Calculated properties

Cd4SSe2Te (P3m1)
functional: HSE06 hybrid DFT
computed min. direct gap: 0.661 eV

Ge₇C (P4̄3m)
functional: DFT (PBEsol)
mean atomic volume: 19.8 Å3/atom

aurivilliusite (Hg₂OI), under uniaxial strain of -0.8% in the [100] direction
functional: optB88-vdW
computed band gap Eg: 0.87 eV

GeSn₃O₈ (P4̄m2)
functional: HSE06 hybrid DFT
computed min. direct gap: 3.022 eV

GeSiO₄ (Cc)
functional: MACE-MPA-0 (machine-learned potential)
energy relative to the Cm ordering with 75% unlike pairs: -5.007 meV atom⁻¹

Ta₃W₂C₅ (C2/m)
functional: PET-OMat-S (machine-learned potential)
lowest q = 0 optical phonon frequency ν_opt (minus sign if imaginary): 80.62 cm⁻¹

K₄AgAuP₂ (Cm)
functional: DFT (PBEsol)
computed band gap Eg: 0.97 eV

Pb4SSe3 (P-6m2)
functional: PET-OMat-S (machine-learned potential)
mean atomic volume: 35.9 Å3/atom

Hf₂Zr₂C₃N (R3m), under uniaxial strain of +3% in the [0001] direction
functional: MACE-MPA-0 (machine-learned potential)
mean atomic volume: 12.8 Å3/atom

Hf₃ZrSe₈ (C2/m)
functional: r2SCAN+rVV10
harmonic mean of the directional hole effective masses: 0.536 m0

Mn₄AuZn₃ (P4/mmm), under uniaxial strain of +1% in the [100] direction
functional: DFT (PBE)
cell parameter along the c axis: 12.13 Å
theoretical density: 8.754 g/cm3
⟨dNN⟩: 2.647 Å
shortest center-to-vertex distance in the Mn coordination polyhedron: 2.619 Å
maximum first-shell Mn–neighbour separation r_max: 3.351 Å
mean strain normal to the load axis: -0.467 %

Li4In2GaAs (R-3m), +1.6% uniaxial strain along [11-20], other dimensions held
functional: DFT (PBEsol)
computed band gap Eg: 0.00 eV

GeSi2N4 (P21/m), +0.5% biaxial strain in the (100) plane
functional: GFN1-xTB (tight binding)
strain energy Es: 0.577 meV atom⁻¹
average in-plane stress (tensile positive): 1.556 GPa

SrPbTi₂O₆ (P4/mmm), ε_biax = +2.4% in the (001) plane, all other strains zero
functional: PET-OMAD-S (machine-learned potential)
strain energy Es: 16.73 meV atom⁻¹
average in-plane stress (tensile positive): 8.852 GPa

V2TaNbO8 (C2/m), +3% biaxial strain in the (100) plane
functional: DFT-LDA
remark: doubtful
strain energy Es: 14.72 meV atom⁻¹

Co₃Ni₂Si₁₀ (C2/m), -4.5% isotropic strain within the (001) plane
functional: DFT-LDA
near-Fermi-level density of states (DOS, window half-width ≈ 0.4 eV): 0.198 states/eV per atom

CuGaS₂ (P4/mmm)
functional: DFT-LDA
mean atomic volume: 14.9 Å3/atom
lab value: CuGaS2 (I-42d): volume 18.72 Å³/atom (diffraction)

MnBi₂Te₄, ultrathin sheet, -0.8% in-plane biaxial strain
functional: PBE+U
ionization energy: 4.79 eV

Ru₂NiSi₆ (Immm), constrained to the Co₂NiSi₆ lattice
functional: DFT (PBE)
⟨dNN⟩: 2.275 Å
avg. NN distance at the Ru site (8 neighbors): 2.369 Å

MgCu₂S₂Se (P3m1)
functional: PET-OMAD-S (machine-learned potential)
heat of formation: -0.46 eV per atom

B1 AlN
functional: GW (G0W0@PBE)
computed band gap Eg: 6.26 eV
lab value: AlN (hexagonal, P63mc): band gap 6.3 eV

WMoN₂ (Pmm2)
functional: r2SCAN meta-GGA
remark: doubtful: the average over energy may be far from the value at the Fermi level itself, and can even change the other way
near-Fermi-level density of states (DOS, window half-width ≈ 0.2 eV): 0.510 states/eV per atom

SiC (P6₃/mmc)
functional: HSE06 hybrid DFT
computed min. direct gap: 1.611 eV
lab value: SiC (3C, F-43m): smallest direct gap 5.8 eV (X5v-X1c critical point transition, assigned with band calculation, reflectivity)

Ga3AlN4 (Cm)
functional: GFN1-xTB (tight binding)
mean atomic volume: 12.8 Å3/atom